{"compound": "Hf3TiN4", "space_group": "Pmmm", "method": "HSE", "V/N [Å3/atom]": 11.1}
{"compound": "In3Te4", "space_group": "R-3m", "method": "HSE06+D3(BJ)", "V/N [Å3/atom]": 29.0}
{"compound": "Ga4AlNAs4", "space_group": "R3m", "method": "r²SCAN", "V/N [Å3/atom]": 20.4}
{"compound": "wurtzite indium antimonide", "space_group": "P63mc", "system": "under uniaxial strain of +0.75% in the [0001] direction", "method": "GGA-PBEsol", "V/N [Å3/atom]": 34.8, "lab value": "unstrained InSb (F-43m): volume = 33.98 Å³/atom (diffraction)"}
{"compound": "VAu", "space_group": "P4/mmm", "method": "r²SCAN", "V/N [Å3/atom]": 15.2}
{"compound": "Nb7Au", "space_group": "P4/mmm", "system": "under 16 GPa pressure", "method": "optPBE-vdW", "V/N [Å3/atom]": 16.8}
{"compound": "CuInSnTe4", "space_group": "I-4", "method": "r²SCAN", "V/N [Å3/atom]": 33.6}
{"compound": "Sc3Bi2AgSe8", "space_group": "R3m", "method": "BEEF-vdW", "V/N [Å3/atom]": 28.7}
{"compound": "Mg2Sc2MoWO8", "space_group": "C2/m", "system": "under uniaxial strain of +1.5% in the [010] direction", "method": "PET-OMat-S (machine-learned potential)", "remark": "not the ground state; doubtful: it relaxed to a cell whose proportions differ from the given one's by over 8%", "V/N [Å3/atom]": 12.6}
{"compound": "Gd3PdRh5In3", "space_group": "Imm2", "method": "r²SCAN", "V/N [Å3/atom]": 18.5}
{"compound": "Ti2MoS5Se", "space_group": "Cm", "method": "SCAN+rVV10", "V/N [Å3/atom]": 19.1}
{"compound": "AlB5N6", "space_group": "P3m1", "system": "at 5 GPa", "method": "GFN1-xTB (tight binding)", "V/N [Å3/atom]": 6.7}